Computed values

formula & space group & observed & theory & remark & result \\
\hline
defect chalcopyrite CdIn₂Te₄ & - & volume = 34.10 Å³/atom (diffraction) & r2SCAN+rVV10 & - & mean atomic volume 35 Å³ per atom \\
Cr2N & P-31m & - & SCAN & in its own antiferromagnetic order & magnetic moment per atom 0.0 μ_B/atom \\
orthorhombic SiSe₂ & - & volume = 28.28 Å³/atom (diffraction) & r2SCAN & - & mean atomic volume 31 Å³ per atom \\
Mg₂Si & Fm-3m, no. 225 & volume = 21.34 Å³/atom (diffraction) & vdW-DF-cx & - & mean atomic volume 21 Å³ per atom \\
Pb₂Nb₂O₃(SeO₃)₄ & C2/c, no. 15 & - & HSE06, corrected for spin-orbit coupling & - & calculated min. direct gap 4.03 eV \\
calcite CaCO3 & R-3c & electronic permittivity = 2.683 (calcite, in the basal plane, extrapolated from visible refractive index, refractive index dispersion) & PBE0 & - & ε∞ 2.52 \\
hauerite (MnS₂) & Pa-3, no. 205 & volume = 18.76 Å³/atom (diffraction) & r2SCAN & - & mean atomic volume 19 Å³ per atom \\
olivine LiMnPO₄ & - & ordered moment = 4.29 μB (for Mn) & r2SCAN+D4 & - & spin moment at the Mn site 4.19 Bohr magnetons \\